Lattice constant c: calculated and measured

K2PtC2 (P-3m1). Measurements give 5.227 Å (4 K, neutron powder diffraction) and 5.218 Å (298 K, neutron powder diffraction). Calculations give 5.213 Å with HSE06, 5.221 Å with PBE, 5.183 Å with PBEsol and 5.198 Å with r²SCAN.

Na3As-type K3As. In the lab it is 10.242 Å (hexagonal), 10.222 Å (Na3As type), 10.22 Å (D0_18) and 10.24 Å (DO18). Calculations give 10.38 Å with PBE and 10.29 Å with HSE06.

UPtGa (P-62m). In the lab it is 4.065 Å (Fe2P type) and 4.068 Å (Fe2P type). Calculations give 4.091 Å with PBEsol.

NaTiS2 (R-3m). Measurements give 20.58 Å (diffraction) and 20.6 Å (α-NaFeO2 type, hexagonal axes). Calculations give 20.09 Å with PBEsol and 19.82 Å with LDA.